Q: What does LAK give for SrCuP (space group P6₃/mmc, hexagonal)?
A: The average DOS within approximately ±0.4 eV of the Fermi level is 0.087 states/eV per atom.

Q: What does SCAN give for ordered Na₀.₅Li₀.₅Cl (space group P4/mmm, tetragonal) (remark: doubtful)?
A: The ω_max(Γ) of the simulation cell is 215.8 1/cm.

Q: What does LDA give for rhombohedral Sb (remark: doubtful)?
A: The average DOS within approximately ±0.4 eV of the Fermi level is 0.171 states/eV per atom.

Q: What does GGA-PBEsol give for PtNiGeSi (space group P4mm, tetragonal)?
A: The average DOS within approximately ±0.2 eV of the Fermi level is 0.271 states/eV per atom, the mean carrier speed at the Fermi energy is 5.974 10⁵ m/s, the arithmetic mean of the Voigt and Reuss shear moduli is 58.73 GPa, the modulus of elasticity (Hill average) is 158.6 GPa, the second-order elastic constant C11 is 201.2 GPa and the second-order elastic constant C12 is 170.5 GPa.

Q: What does PBE+D3(BJ) give for an atomically thin sheet of CdSn₅O₆ (space group Pm, monoclinic) (1-layer-thick film) (remark: doubtful)?
A: The IP is 5.2 eV.

Q: What does SevenNet-l3i5 (machine-learned potential) give for ordered CdTe₀.₇₅Se₀.₂₅ (space group P-43m, cubic)?
A: The enthalpy of formation is -0.5 eV per atom.

Experimentally, TaSi2 (P6222) has a formation enthalpy of -27.9 kcal/mol (298 K).
Q: What does GGA-PBEsol give for C40 TaSi₂ (space group P6₂22, hexagonal) (remark: doubtful: it includes the strain energy of another functional's geometry)?
A: The enthalpy of formation is -0.6 eV per atom.

Task: estimate the HSE06@PBE result for the (010) surface of M-type LuTaO4 (space group C2/c) (5.4 Å film).
Answer: calculated lowest direct bandgap 5.652 eV

Q: What does PET-MAD-S 1.6 (machine-learned potential) give for the (11-20) surface of TiNbCN (space group R3m) (9.2 Å film)?
A: The surface energy σ is 3.1 J/m^2.

Q: What does GGA-PBEsol give for B2NP (space group P3m1)?
A: The enthalpy of formation is -0.3 eV per atom.

In experiments on IrO2 (P42/mnm), the volume is 10.68 Å³/atom (diffraction).
Task: estimate the r²SCAN result for IrO₂ (space group Pa-3, cubic).
Answer: volume 10 Å³/atom

Task: estimate the LDA result for the (100) face of PdAg₃ (space group I4/mmm, tetragonal) (thickness t = 6.2 Å).
Answer: electron work function 4.8 eV

Q: What does LDA give for ZrTi₂N₃ (space group P-3m1, trigonal)?
A: The average DOS within approximately ±0.4 eV of the Fermi level is 0.369 states/eV per atom.

Task: estimate the PET-MAD-S 1.6 (machine-learned potential) result for InGa2P2As (space group Imm2).
Answer: arithmetic mean of the Voigt and Reuss shear moduli 40.22 GPa and modulus of elasticity (Hill average) 100.8 GPa

Task: estimate the optB88-vdW result for S_C in Re₂C (space group P6₃/mmc, hexagonal) (1/8 substitution).
Answer: average DOS within approximately ±0.4 eV of the Fermi level 0.281 states/eV per atom

Task: estimate the LDA result for the (100) face of Ni₃Sn (space group Pmmn, orthorhombic) (thickness t = 4.2 Å).
Answer: electron work function 4.9 eV

Q: What does HSE06@PBE give for the (100) face of rutile GeO₂ (thickness t = 8.9 Å)?
A: The electron affinity (EA) is 5.9 eV.

Q: What does PBE+D3(BJ) give for an atomically thin sheet of 6H-CdI₂ (space group P-3m1, trigonal) (1-layer-thick film)?
A: The cleavage energy is 0.2 J/m^2.

Q: What does LDA give for the (010) face of PtNiSi₂ (space group Pmn2₁, orthorhombic) (thickness t = 16.2 Å) (remark: doubtful: it includes the strain energy of another functional's geometry)?
A: The surface energy σ is 2.3 J/m^2.

Task: estimate the GGA-PBE result for Ni₂SiO₄ spinel.
Answer: net magnetic moment μ 0.6 μB per atom

Task: estimate the PBE+D3(BJ) result for ordered Sn₀.₇₅Si₀.₂₅ (space group P3m1, trigonal).
Answer: average DOS within approximately ±0.2 eV of the Fermi level 0.088 states/eV per atom

Q: What does vdW-DF-cx give for Al₇P₃SbAs₃ (space group P1, triclinic)?
A: The calculated energy band gap is 1.4 eV.

Q: What does PET-OMat-S (machine-learned potential) give for an atomically thin sheet of HfSn₂Te₅Se?
A: The enthalpy of formation is -0.4 eV per atom.

Q: What does GGA-PBEsol give for Al_Si (site 1 of 9) in ordered Ge₀.₁Si₀.₉ (space group Cm, monoclinic) (1/27 substitution)?
A: The unit-cell edge length a is 12.84 Å, the b-axis length is 3.859 Å, the c lattice constant is 9.470 Å, the doped-site bond distance d_avg, averaged over the 4 nearest neighbours is 2.431 Å and the relative change in mean atomic volume is 0.831 %.

Task: estimate the rSCAN result for the (10-10) surface of Pt2Al3 (space group P-3m1) (7.3 Å film).
Answer: electron work function 4.7 eV

Q: What does GGA-PBEsol give for Pt₁₀HgPbSi₂ (space group Pmmm, orthorhombic)?
A: The unit-cell edge length a is 3.949 Å, the b-axis length is 7.150 Å and the c lattice constant is 7.897 Å.

Q: What does r²SCAN give for V_N× (site 3 of 8) in ordered Ga₀.₁₂₅Al₀.₈₇₅N (space group Pm, monoclinic) (relative to the pure elements, supercell of 32 atoms) (remark: doubtful: it includes the strain energy of another functional's geometry)?
A: The E_form is 6.8 eV.

Q: What does GGA-PBE give for the (010) face of marcasite FeTe₂ (space group Pnnm, orthorhombic) (thickness t = 9.2 Å) (remark: doubtful)?
A: The electron work function is 4.7 eV.

Task: estimate the GGA-PBEsol result for Rb₂K₃Ba₃ (space group Pmma, orthorhombic).
Answer: average DOS within approximately ±0.4 eV of the Fermi level 1.196 states/eV per atom

Task: estimate the GGA-PBEsol result for Cr_Mn in MnS (space group Fm-3m, cubic) (x_Cr = 6.25%) (remark: not the ground state).
Answer: average DOS within approximately ±0.4 eV of the Fermi level 0.606 states/eV per atom, near-E_F spin polarization -21.05 %, total magnetization of the cell 65.89 μB and maximum local spin moment 3.905 μB

Q: What does PBE+D4 give for Hᵢ× in ordered GaTe₀.₂₅Se₀.₇₅ (space group P3m1, trigonal) (relative to the pure elements, supercell of 32 atoms) (remark: doubtful: it includes the strain energy of another functional's geometry)?
A: The E_form is 1.7 eV.

Task: estimate the GGA-PBE result for the (11-20) surface of Ta6C2N (space group P312) (5.4 Å film).
Answer: average distance from each atom to its closest neighbor 2.093 Å, slab thickness between the outermost nuclei 4.145 Å and min. internuclear distance 2.050 Å